First-principles data

Task: estimate the PBE+U result for NaAg$_2$MnF$_6$ (P2$_1$/c).
Answer: magnetization M 0.4 μB per atom

In experiments on unstrained AlAs (F-43m), the shear modulus is 42.4 GPa and the Young's modulus is 116 GPa.
Q: What does DFT (PBE) give for WZ aluminum arsenide (at the lattice parameters of GaAs)?
A: The harmonic mean of the directional hole effective masses is 0.261 mₑ, the Hill shear modulus is 38.24 GPa, the VRH Young's modulus is 95.33 GPa, the elastic stiffness c11 is 118.9 GPa and the elastic stiffness c12 is 40.57 GPa.

Task: estimate the PET-OMat-S (machine-learned potential) result for HfV$_5$N$_6$ (P$\bar{6}$m2).
Answer: Hill shear modulus 155.2 GPa, VRH Young's modulus 398.7 GPa, elastic stiffness c11 535.0 GPa, elastic stiffness c12 174.1 GPa, elastic stiffness c13 179.1 GPa and elastic stiffness c33 651.7 GPa

Q: What does DFT (PBEsol) give for HgGaSn2O6 (R3) (+2% biaxial strain in the (0001) plane)?
A: The calculated band gap E$_g$ is 0.0 eV.

Q: What does PBE+U give for Ba$_2$NiAlF$_9$ (P2$_1$)?
A: The heat of formation is -3.7 eV per atom.

Task: estimate the PBE+D3(BJ) result for BPO$_4$ (boron phosphate) (P1) (under biaxial strain of -3% in the (001) plane, other dimensions fixed).
Answer: calculated direct band gap 5.598 eV

Task: estimate the PET-MAD-S 1.6 (machine-learned potential) result for Cd$_3$Hg$_3$Se$_2$Te$_4$ (P3m1).
Answer: incompressibility 41 GPa

Q: What does DFT (PBEsol) give for NbMo2CN2 (P-6m2) (-0.5% biaxial strain in the (11-20) plane)?
A: The volume per atom is 10 A^3/atom.

Task: estimate the hybrid DFT (HSE06) result for a freestanding sheet of Sn$_2$GeS$_6$.
Answer: calculated direct band gap 2.348 eV

Q: What does DFT (PBE) give for ordered MgSn$_{0.5}$Ge$_{0.5}$O$_3$ (R3) (remark: doubtful)?
A: The harmonic mean of the directional hole effective masses is 2.248 mₑ.

Task: estimate the DFT (r2SCAN) result for TiVGe$_4$ (F222) (+1% axial strain in the [010] direction).
Answer: maximum first-shell bond length around vanadium 2.867 angstrom and average transverse strain -0.107 %

Task: estimate the PET-MAD-S 1.6 (machine-learned potential) result for ZrIn$_3$ (Pm$\bar{3}$m).
Answer: heat of formation -0.3 eV per atom

Task: estimate the MS2 result for Ba$_2$RuNbO$_6$ (P4/mmm) ((110) in-plane biaxial strain of +3%).
Answer: volume per atom 14 A^3/atom

Q: What does DFT-LDA give for Ti2Nb2VN5 (I4mm)?
A: The DOS near E$_F$ (about ±0.2 eV) is 0.514 states/eV per atom.

Q: What does DFT (r2SCAN) give for AuAg$_2$CuIn$_{12}$ (Pmm2) ((100) in-plane biaxial strain of +0.8%)?
A: The volume per atom is 25 A^3/atom.

In the lab, EuTiO3 (perovskite type, Pm-3m) at ambient pressure shows a density of 6.952 g/cm³ (X-ray cell volume). In the lab, EuTiO3 (perovskite, Pm-3m) at ambient pressure shows a = 3.897 Å (cubic or pseudocubic cell).
Task: estimate the DFT (PBEsol) result for cubic ETO (under an applied pressure of 12 GPa).
Answer: a 3.808 angstrom, mass density 7.451 g cm⁻³, mean nearest-neighbour distance 2.062 angstrom, smallest first-neighbour distance of europium 2.693 angstrom, maximum first-shell bond length around europium 2.693 angstrom and change in cell volume -5.351 %

Q: What does hybrid DFT (HSE06) give for ZnHfO3 (Cm)?
A: The calculated direct band gap is 4.733 eV.

Q: What does DFT (PBE) give for Ag$_3$Cd (P6$_3$/mmc) (-1.5% axial strain in the [0001] direction)?
A: The DOS near E$_F$ (about ±0.2 eV) is 0.221 states/eV per atom, the strain energy per atom is 1.920 meV/atom and the uniaxial stress (tension positive) is -1.985 GPa.

Q: What does SevenNet-l3i5 (machine-learned potential) give for BiAsO4 (Cmmm)?
A: The incompressibility is 150 GPa.

Q: What does revPBE give for Fe3Pt2Co3 (P-4m2)?
A: The DOS near E$_F$ (about ±0.2 eV) is 0.959 states/eV per atom, the spin polarization near the Fermi level is -61.52 % and the maximum spin magnetic moment on a single atom is 2.804 μ_B.

When unstrained Sb2SeTe2 (R-3m) is measured, the band gap is 0.34 eV (296 K, optical transmission).
Task: estimate the HSEsol result for tetradymite-type Sb2SeTe2 (R-3m) (+1.6% biaxial strain in the (0001) plane) (remark: doubtful: the step to a band edge, which was taken from another method's bands, may not hold here).
Answer: calculated band gap E$_g$ 0.0 eV

Task: estimate the CHGNet 0.3.0 (machine-learned potential) result for AgBiCrMoO$_8$ (I$\bar{4}$).
Answer: volume per atom 14 A^3/atom

When unstrained CoFe (Pm-3m) is measured, the volume is 11.66 Å³/atom (diffraction).
Q: What does DFT (PBEsol) give for B2 CoFe (Pm$\bar{3}$m) ((001) in-plane biaxial strain of -2%)?
A: The volume per atom is 11 A^3/atom.

Task: estimate the DFT (r2SCAN) result for InAl$_2$As$_3$ (P3m1).
Answer: volume per atom 25 A^3/atom

Task: estimate the DFT (r2SCAN) result for Hf$_2$Ta$_3$C$_5$ (C2/m).
Answer: DOS near E$_F$ (about ±0.2 eV) 0.247 states/eV per atom

Q: What does DFT (r2SCAN) give for TiMo (Cmme)?
A: The calculated band gap E$_g$ is 0.0 eV.

Q: What does DFT (PBEsol) give for BaCaTi2O6 (Fm-3m) (on the lattice of BaSrTi2O6)?
A: The incompressibility is 172 GPa.

Q: What does DFT (r2SCAN) give for YNbCoNi (Amm2) (under an applied pressure of 6 GPa)?
A: The DOS near E$_F$ (about ±0.2 eV) is 0.726 states/eV per atom and the average v$_F$ is 3.174 10⁵ m/s.

In the lab, SiO2 (P3221) shows a density of 2.65 g/cm³ (β-quartz (low-temperature, trigonal), 298 K) and a = 4.913, c = 5.405 Å (alpha-quartz, powder XRD).
Q: What does DFT (r2SCAN) give for α-quartz SiO2 (P3221)?
A: The mass density is 2.630 g cm⁻³, the mean nearest-neighbour distance is 1.613 angstrom, the a is 4.923 angstrom, the unit cell dimension c is 5.421 angstrom and the closest interatomic contact involving silicon is 1.613 angstrom.

Q: What does PET-OMAD-S (machine-learned potential) give for Ga$_2$Al$_5$ (C2/m)?
A: The heat of formation is 0.0 eV per atom.

Task: estimate the DFT (PBEsol) result for alumotantite (aluminium tantalate) ((001) in-plane biaxial strain of +0.5%).
Answer: maximum first-shell bond length around aluminum 1.928 angstrom and out-of-plane strain normal to (001) -0.428 %

Task: estimate the DFT (PBE) result for Fe$_3$CoNi$_2$ (C2/m) (+1% axial strain in the [001] direction).
Answer: magnetization M 1.8 μB per atom